{"formula": "Mo4Cr5", "sg": "I4/mmm", "xc": "DFT-LDA", "remark": "doubtful: it includes the strain energy of another functional's geometry", "E_f [eV per atom]": 0.12}
{"formula": "TiCoScSi2", "sg": "C2/m, monoclinic", "case": "cobalt-site iron (Fe_{Co}), 1 in every 6 substituted", "xc": "HSE", "electronic density of states near the Fermi level (within about 0.4 eV) [states/eV per atom]": 0.324}
{"formula": "ordered Cd0.2Zn0.8O", "sg": "I-4m2, tetragonal", "xc": "HSE", "computed largest gap near EF [eV]": 1.891, "computed energy separation between the highest filled and lowest empty states [eV]": 1.891}
{"formula": "Al3Ga3In2Sb8", "sg": "P1, triclinic", "xc": "r²SCAN", "lattice parameter a [Å]": 4.409, "b lattice parameter [Å]": 7.635, "cell parameter along the c axis [Å]": 15.19}
{"formula": "IrSc6As2", "sg": "P-62m, hexagonal", "case": "(10-10) slab, 6.3 Å slab", "xc": "BEEF-vdW", "computed energy gap [eV]": 0.00}
{"formula": "TaHfSSe3", "sg": "P3m1, trigonal", "case": "neutral missing hafnium atom (v_{Hf}), 24-atom supercell, elemental reference states", "xc": "SevenNet-0 (machine-learned potential)", "remark": "doubtful: it includes the strain energy of another functional's geometry", "E_f [eV]": 5.51}
{"formula": "silica", "sg": "P21/c, monoclinic", "case": "silicon-site boron (B_{Si}) (site 3 of 4), 1 in every 16 substituted", "xc": "r²SCAN", "lattice parameter a [Å]": 8.762, "b lattice parameter [Å]": 7.815, "cell parameter along the c axis [Å]": 8.761, "⟨dNN⟩ (dopant site, 4-fold coordination) [Å]": 1.456, "volume change per atom [%]": -2.656}
{"formula": "Bi2SSeI2", "sg": "Pm, monoclinic", "case": "sheet, 1L nanosheet", "xc": "HSEsol", "computed energy gap [eV]": 2.20}
{"formula": "Ba2Pt2Al", "sg": "R-3m", "case": "(10-10) surface, 6.3 Å film", "xc": "r²SCAN", "electronic density of states near the Fermi level (within about 0.2 eV) [states/eV per atom]": 0.626}
{"formula": "Cu5Ni2Co3", "sg": "P3m1, trigonal", "xc": "r²SCAN", "lattice parameter a [Å]": 2.491, "cell parameter along the c axis [Å]": 20.56}
{"formula": "L11 CuPt", "case": "platinum-site indium (In_{Pt}), 1 in every 16 substituted", "xc": "MS0", "electronic density of states near the Fermi level (within about 0.4 eV) [states/eV per atom]": 0.519}
{"formula": "AgAu2Pd5", "sg": "Pbam, orthorhombic", "case": "neutral missing gold atom (v_{Au}), 32 atoms/cell", "xc": "r²SCAN+SOC", "electronic density of states near the Fermi level (within about 0.4 eV) [states/eV per atom]": 1.028}
{"formula": "Nb2Ta2As5P3", "sg": "Cm, monoclinic", "case": "neutral missing phosphorus atom (v_{P}) (next to 3 As, 3 Nb and 2 Ta), 36-atom supercell, elemental reference states", "xc": "MS0", "remark": "doubtful: it includes the strain energy of another functional's geometry", "E_f [eV]": 2.82}
{"formula": "NaAcPb2S4", "sg": "I4/mmm", "case": "(100) surface, 8.9 Å film", "xc": "HSE", "computed energy gap [eV]": 1.77}
{"formula": "Al3B2N5", "sg": "R3m, rhombohedral", "case": "neutral missing nitrogen atom (v_{N}) (site 5 of 5), 40 atoms/cell", "xc": "PBE0", "computed largest gap near EF [eV]": 2.436, "computed energy separation between the highest filled and lowest empty states [eV]": 1.101, "net magnetic moment of the simulation cell (spin only) [μB]": 1, "largest atomic spin magnetic moment [μB]": 0.065}
{"formula": "Cu2PdY3", "sg": "P4/mmm, tetragonal", "xc": "GGA-PBEsol", "electronic density of states near the Fermi level (within about 0.4 eV) [states/eV per atom]": 0.734}
{"formula": "chromium gallium carbide", "sg": "R-3m, rhombohedral", "case": "neutral missing gallium atom (v_{Ga}), 28 atoms/cell", "xc": "PBEsol+DMFT", "largest long-lived d-shell local moment in the paramagnetic state [μB]": 0.585, "max. instantaneous d moment [μB]": 2.013}
{"formula": "cadmium metagermanate", "sg": "C2/c, monoclinic", "case": "(001) slab, 10.5 Å slab", "xc": "DFT-LDA", "remark": "doubtful: it includes the strain energy of another functional's geometry", "surface energy σ [J/m²]": 1.05}
{"formula": "PdCo2Si2", "sg": "P4/mbm, tetragonal", "case": "(100) slab, 6.6 Å slab", "xc": "WC", "remark": "doubtful: it includes the strain energy of another functional's geometry", "surface energy σ [J/m²]": 2.48}
{"formula": "CaSb3", "sg": "C2/m, monoclinic", "case": "neutral interstitial oxygen atom (O_{i}), 32 atoms/cell", "xc": "DFT-LDA", "remark": "doubtful: the cells may differ in a second way, such as a distortion that only some of them made, so their differences needn't come from the stated change", "electronic density of states near the Fermi level (within about 0.4 eV) [states/eV per atom]": 0.189}
{"formula": "Cr5CsS8", "sg": "C2/m, monoclinic", "case": "sulfur-site selenium (Se_{S}) (site 1 of 4), 1 in every 16 substituted", "xc": "r²SCAN", "remark": "not the ground state", "lattice parameter a [Å]": 18.18, "b lattice parameter [Å]": 3.522, "cell parameter along the c axis [Å]": 8.849, "⟨dNN⟩ (dopant site, 4-fold coordination) [Å]": 2.513, "volume change per atom [%]": 0.882}
{"formula": "praseodymium aluminate", "sg": "R-3c, rhombohedral", "xc": "GGA-PBEsol", "lattice parameter a [Å]": 5.317, "cell parameter along the c axis [Å]": 12.84, "calculated density [g cm⁻³]": 6.845, "mean NN distance [Å]": 1.992, "minimum interatomic distance [Å]": 1.887, "measured": "a = 5.35, c = 13.047 Å (diffraction)"}
{"formula": "AgCu3Ca4Te4F4", "sg": "I-42m, tetragonal", "xc": "PET-MAD-S 1.6+D3(BJ) (machine-learned potential)", "E_f [eV per atom]": -2.07}
{"formula": "BaPdZnSb2", "sg": "Cmme", "case": "P substituting for Sb (4-fold site), 1 in 12", "xc": "GGA-PBEsol", "electronic density of states near the Fermi level (within about 0.4 eV) [states/eV per atom]": 0.295}
{"formula": "CdMgLi2As2", "sg": "P-4m2, tetragonal", "xc": "PET-MAD-S 1.6 (machine-learned potential)", "G_Hill [GPa]": 37.57, "VRH-averaged elastic modulus E [GPa]": 90.60, "C11 [GPa]": 103.1, "C12 [GPa]": 22.73, "C13 [GPa]": 28.15, "C33 [GPa]": 97.66}
{"formula": "In2Ba3Ge4", "sg": "C2/m, monoclinic", "xc": "GGA-PBEsol", "bulk modulus [GPa]": 44}
{"formula": "Co2SmGe2", "sg": "I4/mmm, tetragonal", "case": "(101) slab, 7.3 Å slab", "xc": "PBEsol+DMFT", "largest long-lived d-shell local moment in the paramagnetic state [μB]": 0.248, "max. instantaneous d moment [μB]": 1.416, "quasiparticle mass renormalisation": 1.303}
{"formula": "MoVNb2", "sg": "Fm-3m, cubic", "xc": "SevenNet-0 (machine-learned potential)", "volume [Å^3/atom]": 16.5}
{"formula": "Ga3RhSr", "sg": "I4mm, tetragonal", "case": "(100) slab, 8.7 Å slab", "xc": "rev-vdW-DF2", "electronic density of states near the Fermi level (within about 0.2 eV) [states/eV per atom]": 0.629}
{"formula": "Na3Sr2CaSb2Bi", "sg": "Amm2, orthorhombic", "case": "(010) slab, 20.9 Å slab", "xc": "vdW-DF2", "computed lowest direct bandgap [eV]": 0.314}
{"formula": "Bi2Zn2Ba", "sg": "I4/mmm, tetragonal", "case": "(100) slab, 5.0 Å slab", "xc": "HSE", "computed energy gap [eV]": 0.00}
{"formula": "NaAgCl6", "sg": "P-1", "case": "S substituting for Cl (3-fold site), 1 in 24", "xc": "r²SCAN+rVV10", "remark": "doubtful: it includes the strain energy of another functional's geometry", "substitution energy E_sub [eV]": 2.19}